{"formula": "layered hexagonal AlN", "case": "P63/mmc starting geometry", "xc": "PET-OMat-S (machine-learned potential)", "cell volume per atom [Å³/atom]": 9.9, "measured": "AlN (P63mc): volume = 10.43 Å³/atom (diffraction)"}
{"formula": "C11b Cr2Al", "case": "+1% [110] uniaxial strain", "xc": "RPBE", "cell volume per atom [Å³/atom]": 12.9}
{"formula": "Sr2HfRuO6", "sg": "C2/m, #12", "xc": "MACE-MPA-0 (machine-learned potential)", "cell volume per atom [Å³/atom]": 13.3}
{"formula": "cubic BaTiO3", "sg": "Pm-3m", "case": "+0.5% uniaxial strain along [110]", "xc": "PET-OMAD-S (machine-learned potential)", "cell volume per atom [Å³/atom]": 12.6, "measured": "unstrained BaTiO3 (Pm-3m): volume = 13.14 Å³/atom (298 K, diffraction)"}
{"formula": "half-Heusler TiPtGe", "sg": "F-43m, #216", "case": "+2.4% [001] uniaxial strain", "xc": "PBE", "cell volume per atom [Å³/atom]": 18.0}
{"formula": "MoFe2Al", "sg": "I4/mmm, #139", "case": "+1.5% (001) biaxial strain", "xc": "PBEsol", "cell volume per atom [Å³/atom]": 12.4}
{"formula": "LiAg2H6", "sg": "P321", "case": "+1.5% biaxial strain in the (10-10) plane", "xc": "PBEsol", "cell volume per atom [Å³/atom]": 9.1}
{"formula": "Mg2Ti3O8", "sg": "P63mc, #186", "xc": "PBEsol", "cell volume per atom [Å³/atom]": 10.9}
{"formula": "Ta2Co", "sg": "I4/mcm, #140", "xc": "EAM (force field)", "cell volume per atom [Å³/atom]": 15.7, "measured": "volume = 15.49 Å³/atom (diffraction)"}
{"formula": "rutile TaO2", "sg": "P42/mnm, #136", "xc": "PBE", "cell volume per atom [Å³/atom]": 12.0, "measured": "TaO2 (I41/a): volume = 11.31 Å³/atom (diffraction)"}
{"formula": "ordered HgS0.5Te0.5", "sg": "P-4m2, #115", "case": "+1% (001) biaxial strain", "xc": "Stillinger-Weber (force field)", "cell volume per atom [Å³/atom]": 29.3}
{"formula": "Co3NiCu2", "sg": "Cm, #8", "case": "+2% [010] uniaxial strain", "xc": "EAM (force field)", "cell volume per atom [Å³/atom]": 11.4}
{"formula": "Mg3InAlO6", "sg": "R3m, #160", "xc": "PBEsol", "cell volume per atom [Å³/atom]": 11.5}
{"formula": "Ga6TeSe2S3", "sg": "Cm", "xc": "SevenNet-l3i5+D3(BJ) (machine-learned potential)", "cell volume per atom [Å³/atom]": 24.2}
{"formula": "SiGe5", "sg": "I-4m2", "case": "at 1.5 GPa", "xc": "PBEsol", "cell volume per atom [Å³/atom]": 22.0}
{"formula": "SnSrRu2O6", "sg": "Imm2, #44", "xc": "PBEsol", "cell volume per atom [Å³/atom]": 11.8}